Bi₂CaMn (P4/nmm) (under +3% shear between [110] and [001]) was studied in PW91 (remark: not the ground state), where its net spin moment equals 1.04 μB/atom.

Within LDA, Ni₄Si₃SnV₄ (P-43m) ([111] axis strained uniaxially by -2.4%) is found to have a net spin moment of 0.30 μB/atom.

Within r²SCAN, AlGa₂P₄Ti (Pm) is found to have a net spin moment of 0.12 μB/atom.

spinel Cr₂Se₄Zn was studied in HSEsol, where its net spin moment equals 0.86 μB/atom. In experiments on it, the saturation moment per atom is 0.8571 μB (spinel, 2 K, magnetisation).

Within LDA, H₆LaNd (R-3m) is found to have a net spin moment of 0.39 μB/atom.

rock-salt vanadium nitride (Fm-3m) (lattice parameters set to VC values) was studied in PW91, where its net spin moment equals 0.00 μB/atom.

Within GGA-PBEsol, CrNiSb (P-62m) (biaxially strained by -0.5% in the (0001) plane) is found to have a net spin moment of 1.04 μB/atom.

2H-silver nickelate (P6₃/mmc) was studied in GGA-PBE, where its net spin moment equals 0.22 μB/atom.

Within r²SCAN, Na2Cu2TeO6 (C2/m) (+1.5% uniaxial strain along [001]) is found to have a net spin moment of 0.00 μB/atom.

Fe₂MnPd₄Pt₅ (Pmm2) ([010] axis strained uniaxially by -1%) was studied in GGA-PBEsol, where its net spin moment equals 1.08 μB/atom.

Within GGA-PBE, CuGa₂O₄ (copper(II) gallate) (Fd-3m) (remark: not the ground state) is found to have a net spin moment of 0.00 μB/atom.

MnO (P42/mmc) was studied in GGA-PBEsol (remark: not the ground state), where its net spin moment equals 1.61 μB/atom.

Within GGA-PBEsol, CaCo2Si4O12 (C2) is found to have a net spin moment of 0.42 μB/atom.

Within GGA-PBE, MoNi₁₁Zr (Imm2) is found to have a net spin moment of 0.00 μB/atom.

AlCo₂Ir (P4/mmm) was studied in GGA-PBEsol (remark: doubtful), where its net spin moment equals 0.18 μB/atom.

BiO₆Sc₂Ti (R3) (biaxially strained by +2.4% in the (11-20) plane) was studied in GGA-PBE, where its net spin moment equals 0.10 μB/atom.

Within r²SCAN, CrNbO₄ (chromium niobate) (I-4m2) (biaxially strained by +1% in the (110) plane) is found to have a net spin moment of 0.50 μB/atom.

Within PW91, FeMnNi₆ (P4/mmm) (biaxially strained by -2.4% in the (110) plane) is found to have a net spin moment of 1.21 μB/atom.

Co4NiAl5 (P4/m) (-1.2% biaxial strain in the (001) plane) was studied in PW91, where its net spin moment equals 0.11 μB/atom.

MnSiCO (Cm) (+1.5% biaxial strain in the (001) plane, other dimensions held) was studied in revTPSS, where its net spin moment equals 0.00 μB/atom.

FeLaSi (I4₁md) was studied in PW91, where its net spin moment equals 0.54 μB/atom.

L10 NiFe (P4/mmm) (-1.5% biaxial strain in the (001) plane) was studied in GGA-PBEsol, where its net spin moment equals 1.53 μB/atom. In the lab, unstrained Fe0.5Ni0.5 (alloy, Fm-3m) shows a saturation moment per atom of 1.69 μB (experimental value quoted from Swartzendruber et al.).

Within GGA-PBE, FeMnO₃ (R-3) is found to have a net spin moment of 0.20 μB/atom.

Within GGA-PBEsol, ErSi₂ (erbium disilicide) (P6/mmm) ([0001] axis strained uniaxially by -2%) is found to have a net spin moment of 0.77 μB/atom.